Computed values

## rock-salt ZrC
revPBE+D3 results
isotropic shear modulus: 175 GPa
isotropic Young's modulus: 421 GPa
isotropic Poisson's ratio: 0.202
elastic constant C11: 512 GPa
elastic constant C12: 97.3 GPa
elastic constant C13: 97.3 GPa
measured: shear modulus = 178 GPa (B1, 300 K), Young's modulus = 382 GPa (cubic, 293 K), Poisson's ratio = 0.2 (single crystal, 298 K), C11 = 470 GPa (rock salt (B1)), C12 = 100 GPa (rock salt (B1))

## hcp Ho (P63/mmc, hexagonal)
r2SCAN+D3 results
isotropic shear modulus: 31.3 GPa
isotropic Young's modulus: 76.0 GPa
isotropic Poisson's ratio: 0.213
elastic constant C11: 89.1 GPa
elastic constant C12: 30.3 GPa
elastic constant C13: 16.9 GPa
measured: shear modulus = 26.7 GPa (hcp), Young's modulus = 66.9 GPa (polycrystal, 298 K), Poisson's ratio = 0.231 (hcp), C11 = 76.5 GPa (295 K, measured values compiled by Hearmon), C12 = 25.6 GPa (295 K, measured values compiled by Hearmon), C13 = 21 GPa (hexagonal, single crystal, 298 K)